Computed values

Crystal  Space group  Case  measured  Method  Remark  Result
Zr<sub>2</sub>NiSi<sub>2</sub>  C2/m  -  -  DFT-PBEsol  -  E<sub>form</sub> -1.01 eV/atom
Zr3Ti3V4Si6  Amm2  neutral Si vacancy (next to 2 Si, 2 Ti, 4 V and 3 Zr), 32-atom cell, from the pure elements  -  DFT (LDA)  doubtful: it includes the strain energy of another functional's geometry  formation energy E<sub>f</sub> 4.15 eV
kullerudite (NiSe<sub>2</sub>)  -  (1 0 0)-oriented surface, slab thickness = 9.7 Å  -  r²SCAN+rVV10  -  specific surface energy 0.94 J m⁻²
CaZrTi2O7  C2  F substituting for O (site 3 of 4), 1 in 21  -  r²SCAN+D3(BJ)-ATM  -  computed largest E<sub>g</sub> near the Fermi energy 3.763 eV; computed energy separation between the highest filled and lowest empty states 0.543 eV
scheelite-type SrMoO<sub>4</sub>  I4<sub>1</sub>/a  Ti<sub>Mo</sub>, substitution level 1/4  -  DD-r²SCANH  doubtful  computed largest E<sub>g</sub> near the Fermi energy 3.631 eV
Ti4Co5Cu  P4/mmm  -  -  DFT-HSE06  doubtful: it includes the strain energy of another functional's geometry  E<sub>form</sub> -0.01 eV/atom
BaSe<sub>3</sub> (0 0 1)  Cmcm  slab thickness = 5.8 Å  -  DFT-PBEsol  -  VBM depth below vacuum 4.78 eV
Zr2TiGeO8  C222  Hf substituting for Ti, 1 in 4  -  DFT-r2SCAN  -  lattice parameter a 5.480 angstrom; length of lattice vector b 10.21 angstrom; cell length c 5.483 angstrom; average bond length at the dopant site (6 nearest neighbors) 2.067 angstrom; ΔV<sub>atom</sub>/V<sub>atom</sub> 1.299 %
SnTiNb2S8  C2  -  -  DFT-r2SCAN  -  D(E) averaged from about 0.4 eV below to about 0.4 eV above E<sub>F</sub> 0.428 states/eV per atom
SrAuAl  Pnma  -  -  DFT-HSE06  -  D(E) averaged from about 0.4 eV below to about 0.4 eV above E<sub>F</sub> 0.342 states/eV per atom
CaAg3Ga2  P6/mmm  neutral Ga-on-Ag antisite, 36-atom cell  -  optB88-vdW  -  D(E) averaged from about 0.4 eV below to about 0.4 eV above E<sub>F</sub> 0.405 states/eV per atom
α-SnO  P4/nmm  two-dimensional crystal, 1-layer slab  -  DFT (LDA)  -  E<sub>form</sub> -1.28 eV/atom
alpha-TiCl3  R-3  sheet, 1 layer  -  rev-vdW-DF2  -  D(E) averaged from about 0.2 eV below to about 0.2 eV above E<sub>F</sub> 0.699 states/eV per atom; electron spin polarization in an energy window around E<sub>F</sub> 99.93 %; maximum local spin moment 0.834 μB
Zr2TaSe2S3Te  Cm  -  -  vdW-DF3-opt1  -  cell volume per atom 23.2 Å3/atom
NiCu<sub>2</sub> (0001)  P-3m1  slab thickness = 18.4 Å  -  DFT-HSE06  -  D(E) averaged from about 0.2 eV below to about 0.2 eV above E<sub>F</sub> 0.405 states/eV per atom
W<sub>2</sub>Re<sub>3</sub>S<sub>6</sub>Se<sub>4</sub>  Cm  -  -  r²SCAN+D3(BJ)  -  cell volume per atom 18.9 Å3/atom
MgZn6S6Se  R3m  neutral O interstitial, 42-atom cell  -  DFT-HSE06  -  computed largest E<sub>g</sub> near the Fermi energy 2.879 eV; computed energy separation between the highest filled and lowest empty states 2.879 eV
isokite (CaMgPO<sub>4</sub>F)  -  -  -  B1WC  -  computed largest E<sub>g</sub> near the Fermi energy 7.375 eV; computed energy separation between the highest filled and lowest empty states 7.375 eV
AuAl (1 0 0)  I4/mcm  slab thickness = 13.1 Å  -  HSE03+SOC  -  workfunction 4.13 eV
CaCuBi (1 1 0)  F-43m  slab thickness = 4.7 Å  -  DFT-r2SCAN  -  VBM depth below vacuum 2.94 eV
Nb<sub>14</sub>MoIn  P4/mmm  H<sub>i</sub><sup>0</sup>, 32-atom cell, chemical potentials of the pure elements  -  MACE-MPA-0 (machine-learned potential)  -  formation energy E<sub>f</sub> -0.57 eV
hexagonal perovskite Ba<sub>3</sub>LaRu<sub>2</sub>O<sub>9</sub>  -  -  ordered moment 1.3 μB (6-layer polytype, for Ru, 1.5 K, neutron powder diffraction)  WC  -  maximum local spin moment 0.934 μB
BaIrRhSi<sub>2</sub>  I-4m2  V<sub>Rh</sub><sup>0</sup>, 25-atom simulation cell  -  DFT-r2SCAN  -  mean radial shift ⟨Δr⟩ of the defect's first neighbours (negative if inward) -0.236 angstrom; largest host-atom relaxation distance 0.264 angstrom
Hf3NbC2Si2  P3m1  (11-20) surface, 8.0 Å film  -  DFT-r2SCAN  -  average nearest-neighbor distance 2.255 angstrom; geometric slab thickness excluding atomic radii 6.579 angstrom; minimum atomic pair distance r<sub>min</sub> 2.052 angstrom
BiAsSe3  R3m  Ni substituting for As, 1 in 7  -  PBE0  doubtful: the moment doesn't fit the electron count, so bands are partly filled on this k-mesh  computed largest E<sub>g</sub> near the Fermi energy 1.206 eV; computed energy separation between the highest filled and lowest empty states 0.000 eV; total magnetization of the cell 1.5 μB; maximum local spin moment 1.480 μB
Co2Te2ClBr  Pmm2  neutral Te-on-Co antisite (next to 2 Br and 4 Te), 24-atom cell  -  DFT (LDA)  -  maximum local spin moment 0.001 μB
LaY<sub>2</sub>AlO<sub>6</sub>  Pmn2<sub>1</sub>  -  -  DFT-HSE06  -  computed largest E<sub>g</sub> near the Fermi energy 5.247 eV; computed energy separation between the highest filled and lowest empty states 5.247 eV
RuCo<sub>2</sub>PtAl<sub>4</sub> (11-20)  R-3m  slab thickness = 6.2 Å  -  DFT-PBEsol  -  computed bandgap 0.00 eV
Lu<sub>3</sub>HfN<sub>4</sub>  Cmmm  -  -  DFT-PBEsol  -  D(E) averaged from about 0.4 eV below to about 0.4 eV above E<sub>F</sub> 0.144 states/eV per atom
B<sub>2</sub>PSb (11-20)  R3m  slab thickness = 3.5 Å  -  DFT (LDA)  -  VBM depth below vacuum 5.51 eV
BiAlTe<sub>3</sub> (0 1 0)  P2<sub>1</sub>/m  slab thickness = 12.4 Å  -  DFT-HSE06  -  specific surface energy 0.15 J m⁻²
Ni<sub>6</sub>SiSb  P4/mmm  Bi<sub>Sb</sub>, substitution level 1/4  -  DFT-r2SCAN  -  D(E) averaged from about 0.4 eV below to about 0.4 eV above E<sub>F</sub> 0.641 states/eV per atom